Crystal  Symmetry  System  Functional  Result  experiment
tetradymite-type Sb2SeTe2  R-3m  +3.6% shear strain between [1-100] and [0001]  HSE06+D3  calculated band gap 0.26 eV  unstrained Sb2SeTe2 (R-3m): band gap 0.34 eV (296 K, optical transmission)
Sr4ZnCdPb4O2S12  P-4  -  DFT-r2SCAN  bulk modulus B 41 GPa  -
AsS  P63/mmc  at 4.5 GPa  DFT (LDA)  density of states within about 0.2 eV of the Fermi energy 0.439 states/eV per atom  -
triclinic C₄H₅IN₂O  P1̄  -4.5% biaxial strain in the (010) plane, other dimensions held  r²SCAN+D3(BJ)  harmonic average of the effective mass of holes over crystal directions 2.629 m_0; E(ε) − E(0) 5.852 meV atom⁻¹; average in-plane stress (tensile positive) -2.067 GPa  -